Formula	Symmetry	Case	experiment	Functional	Remark	Result
PtZrSi2	Pmn2_1	-	-	r2SCAN	doubtful: it includes the strain energy of another functional's geometry	E_f -0.73 eV/atom
yttrium tritelluride (YTe3)	Cmcm	free-standing 2D crystal, thickness 1 layer	-	rev-vdW-DF2	doubtful	electronic DOS in a window of about ±0.2 eV centered on the Fermi energy 0.236 states/eV per atom
ordered NiGa0.5Al0.5	Fm-3m	lead dopant on an aluminum site, 1 out of 8	-	r2SCAN+rVV10	-	electronic DOS in a window of about ±0.4 eV centered on the Fermi energy 0.445 states/eV per atom
ordered Bi2Te1.5Se1.5	-	free-standing 2D crystal	-	PBE+D3(BJ)	-	E_vac − E_VBM 5.64 eV
Sn2ZrHfPb4O12	Amm2	-	-	AM05	-	average electron effective mass 0.45 m_e
Ba3NBi	P6_3/mmc	-	-	r2SCAN	-	average volume per atom 34.4 Å^3/atom
HfTiCN	R3m	-	-	PBEsol	-	electronic DOS in a window of about ±0.4 eV centered on the Fermi energy 0.277 states/eV per atom
In6AsSb5	P-4m2	neutral missing indium atom (site 1 of 3), 24-site supercell, all Δμ = 0 relative to the elemental phases	-	LDA	doubtful: it includes the strain energy of another functional's geometry	formation energy 3.28 eV
PdRb2C2	P-3m1	-	optical gap = 2.77 eV (at the absorption edge's inflection point, at an unstated temperature, by diffuse reflectance, on a powder)	r2SCAN	-	theoretical bandgap energy 1.69 eV
Ni3Pd2	C2/m	(100) surface, 3.7 Å thick layer	-	PBE	-	electronic DOS in a window of about ±0.2 eV centered on the Fermi energy 1.729 states/eV per atom; spin polarization around the Fermi energy -77.87 %; maximum atom-resolved spin moment 0.875 μ_B
Sb2Te2S	-	free-standing 2D crystal	-	LDA	-	average nearest-neighbor distance 2.735 Å; vertical distance between the top and bottom atoms 5.487 Å; length of lattice vector a 4.055 Å; unit-cell edge length b 10.42 Å; average bond length from Te to its 3 closest atoms 2.997 Å; average bond length from S to its 3 closest atoms 2.641 Å
PdZnAl	F-43m	(110) surface, 4.1 Å film	-	PBE	doubtful	electronic DOS in a window of about ±0.2 eV centered on the Fermi energy 0.379 states/eV per atom
Cr4CdMgSe8	F-43m	-	-	PBEsol	-	average volume per atom 21.5 Å^3/atom
HgNa2O2	I4/mmm	(110) surface, 7.4 Å thick layer	-	PBE	-	conduction band minimum below the vacuum level 2.82 eV
tetradymite-type Sb2SeTe2	-	bismuth dopant on a selenium site, biaxially strained by -0.8% in the ordered crystal's own (0001) plane, 1 out of 7	-	r2SCAN+D4	-	theoretical energy separation between the highest filled and lowest empty states 0.000 eV
VTiPb2O6	P4/mmm	arsenic dopant on an oxygen site (site 1 of 5), 16.7% As-doped	-	WC	-	electronic DOS in a window of about ±0.4 eV centered on the Fermi energy 0.216 states/eV per atom
Hg	Im-3m	-	Hg (P21/c): volume = 45.13 Å³/atom (diffraction)	PBE	-	average volume per atom 28.5 Å^3/atom
SiGe5N8	I-4	-	-	MACE-MPA-0 (machine-learned potential)	-	average volume per atom 11.4 Å^3/atom
ordered In1.5Ga0.5O3	R3	tungsten dopant on an indium site (site 3 of 3), 1 out of 12	-	PBEsol	doubtful: the moment doesn't fit the electron count, so bands are partly filled on this k-mesh	total magnetization of the cell 2.016 μ_B; maximum atom-resolved spin moment 0.795 μ_B
cubic aluminum nitride	F-43m	(110) surface, 13.8 Å thick layer	AlN (phase not stated): electron affinity = 1.9 eV (clean surface, approximate)	PBE+D3(BJ)	-	conduction band minimum below the vacuum level 2.78 eV
VBrCl	Cm	selenium dopant on a bromine site, 1 out of 12	-	r2SCAN+D3(BJ)	-	total magnetization of the cell 1 μ_B; maximum atom-resolved spin moment 2.431 μ_B
Be5O4S	R3m	-	-	PBEsol	-	length of lattice vector a 2.846 Å; unit-cell parameter c 34.98 Å
NaPF6	R-3	neutral P vacancy, 32-atom cell	-	rVV10	-	total magnetization of the cell 5 μ_B; maximum atom-resolved spin moment 0.740 μ_B
RhCo3Si4	R3	under +1.6% of biaxial strain in the (0001) plane ({111} on the underlying cubic axes)	-	PBE	-	theoretical energy separation between the highest filled and lowest empty states 0.000 eV
MnBa2O3	C2/c	-	-	PBE	not the ground state	length of lattice vector a 5.948 Å; unit-cell edge length b 11.57 Å; unit-cell parameter c 12.70 Å; conventional-cell β 93.21 °
Y4As3F3	P2/m	-	-	PBEsol	-	theoretical energy separation between the highest filled and lowest empty states 0.000 eV
Cu3Ni3Sb2	P-4m2	-	-	PBEsol	-	length of lattice vector a 3.737 Å; unit-cell parameter c 7.547 Å
magnesium sulfide (MgS)	-	(001) thin film, around 10 angstroms thick, outermost magnesium swapped out for strontium	-	PBE	-	conduction band minimum below the vacuum level 2.52 eV
GeSi2N4	Pm	sulfur dopant on a nitrogen site (site 2 of 8), 1 out of 16	-	PBEsol	-	length of lattice vector a 7.794 Å; unit-cell edge length b 2.969 Å; unit-cell parameter c 7.920 Å; mean dopant–neighbour distance over the 3 closest atoms 2.274 Å; volume change per atom 2.384 %
ordered Hf0.5Ti0.5Si2	F222	(110) surface, 8.5 Å thick layer	-	PBE	-	E_vac − EF 4.09 eV
Sc3C2F	P-3m1	neutral missing scandium atom (6-fold site), 24-atom supercell	-	r2SCAN	-	mean radial displacement of the defect's first coordination shell (positive outward) 0.083 Å; maximum displacement of a host atom from its unrelaxed position 0.084 Å
RuMnLaSi2	I-4m2	(100) surface, 6.1 Å thick layer	-	WC	doubtful: it includes the strain energy of another functional's geometry	surface energy γ 2.08 J/m2